PBEsol run on Ta2Pt2S6TeSe, 2D sheet finished: calculated band gap = 0.00 eV
LDA run on RuIrSi4 (space group R-3m, no. 166) finished: calculated band gap = 0.00 eV
PBE0@PBE run on CdZnSSe (space group P3m1) finished: calculated band gap = 2.93 eV [measured: Cd0.5Zn0.5S0.5Se0.5 (wurtzite, P63mc): band gap = 2.43 eV (film, 300 K, optical transmission)]
HSEsol run on SnPb2HgSeTe3 (space group Pm, no. 6) (remark: doubtful: the step to a band edge, which was taken from another method's bands, may not hold here) finished: calculated band gap = 0.00 eV